[DFT-PBE] MnSc₂O₃S [P-6m2]: density of states within about 0.2 eV of the Fermi energy = 0.225 states/eV per atom, electron spin polarization in an energy window around E_F = -56.91 %, maximum atom-resolved spin moment = 4.602 μ_B
[rVV10] L12 InAg₃, +3% [001] uniaxial strain: density of states within about 0.2 eV of the Fermi energy = 0.312 states/eV per atom, average electron speed at the Fermi level = 11.58 10⁵ m/s
[PBE+D3(BJ)] Sn4S3Se2Te3 [Pm], -3.6% uniaxial strain along [010]: distance from tellurium to the furthest atom in its first coordination sphere = 2.945 Å, ⟨ε_⊥⟩ = 1.278 %
[DFT-PBE] TaWS4, sheet: vacuum work function = 5.89 eV
[PET-OMAD-S (machine-learned potential)] Mo₂WNi [Cmm2], -1.6% [100] uniaxial strain: volume = 14.2 A^3/atom
[DFT-PBE] AlGaO₃ [Cm], +1.5% biaxial (100) strain at constant perpendicular cell length: calculated VBM–CBM gap = 2.92 eV; vs expt.: AlGaO3 (alloy, R-3c): band gap = 6.45 eV (film, XPS energy-loss onset)
[PET-OMAD-S (machine-learned potential)] NbHfO₄ [P-4m2], +2.4% [001] uniaxial strain: strain energy per atom = 4.931 meV/atom, uniaxial stress (tension positive) = 5.969 GPa
[rev-vdW-DF2] GeBr₄ [P-43m], biaxially strained by +4.5% in the (001) plane: calculated smallest direct gap = 2.113 eV
[PET-OMAD-S (machine-learned potential)] GaSbTe₃ [Cc] (remark: without LO-TO splitting): highest phonon wavenumber at q = 0 (without LO–TO splitting) = 210 cm⁻¹
[PET-OMAD-S (machine-learned potential)] GeTiO₄ [P-42₁m], biaxially strained by -1.6% in the (001) plane: strain energy per atom = 5.451 meV/atom, mean in-plane stress (negative in compression) = -5.684 GPa
[DFT-PBEsol] NiO, 2D sheet, keeping the SnO lattice: magnetization M = 0.11 μ_B/atom
[DFT (r2SCAN)] TaScBa₂O₆ [P4/mmm]: volume = 14.0 A^3/atom
[PBE+D3(BJ)] TaScCl₈ [P2], under +4.5% shear between [010] and [100]: conduction-band effective mass = 2.75 mₑ
[optB88-vdW] Ge₄SSeTe₂ [Pm], biaxially strained by -0.8% in the (001) plane: volume = 26.9 A^3/atom
[PW91] cubic SnSrO₃: volume = 13.8 A^3/atom; vs expt.: SnSrO3 (Pnma): volume = 13.13 Å³/atom (diffraction)
[DFT (r2SCAN)] Zr₂MnCuF₁₁ [C2/m]: magnetization M = 0.33 μ_B/atom
[DFT (r2SCAN)] InAuO [P4222]: ρ_calc = 8.771 g/cc, average nearest-neighbor distance = 2.124 Å, lattice parameter a = 7.379 Å, length of lattice vector c = 4.559 Å
[PET-OMat-S+D3(BJ) (machine-learned potential)] CaLiSb [P4/nmm], biaxially strained by +3% in the (001) plane (remark: without LO-TO splitting): highest phonon wavenumber at q = 0 (without LO–TO splitting) = 386 cm⁻¹
[DFT (r2SCAN)] SnTi₂Ba₃O₉ [Cmmm], at a pressure of 10 GPa (remark: doubtful): direction-averaged hole mass m_h (harmonic mean) = 1.192 mₑ
[DFT (r2SCAN)] TaInCa₂O₆ [I4/m]: ρ_calc = 6.135 g/cc, average nearest-neighbor distance = 2.088 Å, lattice parameter a = 5.604 Å, length of lattice vector c = 8.135 Å, average distance from the Ca site to its 8 nearest neighbors = 2.635 Å
[DFT (r2SCAN)] Y4As2Te3 [P-6m2]: volume = 31.9 A^3/atom
[DFT (r2SCAN)] rock-salt NbC (remark: without LO-TO splitting): highest phonon wavenumber at q = 0 (without LO–TO splitting) = 511 cm⁻¹; vs expt.: zone-centre TO phonon = 17 THz, or 567 cm⁻¹ (zone-centre optical mode, TO and LO not distinguished)
[revPBE] TiBr2 [Fm-3m]: magnetization M = 0.67 μ_B/atom
[PET-OMAD-S (machine-learned potential)] ZnHg₃MgTe₅ [Imm2], biaxially strained by -0.75% in the (100) plane: strain energy per atom = 0.722 meV/atom, mean in-plane stress (negative in compression) = -0.471 GPa
[DFT-PBE] Al₃GaO₆ [R3] (remark: doubtful: it includes the strain energy of another functional's geometry): heat of formation = -2.82 eV per atom
[PET-MAD-S 1.6 (machine-learned potential)] Li₂KBN₂ [I4/mmm], biaxially strained by +1% in the (110) plane: strain energy per atom = 1.040 meV/atom, mean in-plane stress (negative in compression) = 1.445 GPa
[DFT-PBE] WSiC₂ [P3m1]: minimum optical phonon frequency ω_min at the Γ point (imaginary modes negative) = 153.9 cm⁻¹
[DFT-PBE] Cu₃Co₂ [R-3m], biaxially strained by +1% in the (0001) plane: volume = 11.7 A^3/atom
[hybrid DFT (HSE06)] rutile MgF₂, at a pressure of 10 GPa: calculated smallest direct gap = 10.10 eV; vs expt.: MgF2 (P42/mnm) at ambient pressure: band gap = 12.4 eV (reflectance)
[PBE+D3+SOC] anti-K2NiF4-type Bi₂Ca₄O: calculated smallest direct gap = 0.697 eV
[DFT-PBEsol] NiRuNb₂Si₂ [R-3m] (remark: doubtful): density of states within about 0.2 eV of the Fermi energy = 0.303 states/eV per atom
[HSE06@PBE] SnO₂ [P6₂22]: calculated VBM–CBM gap = 3.66 eV; vs expt.: SnO2 (rutile, P42/mnm): band gap = 3.5 eV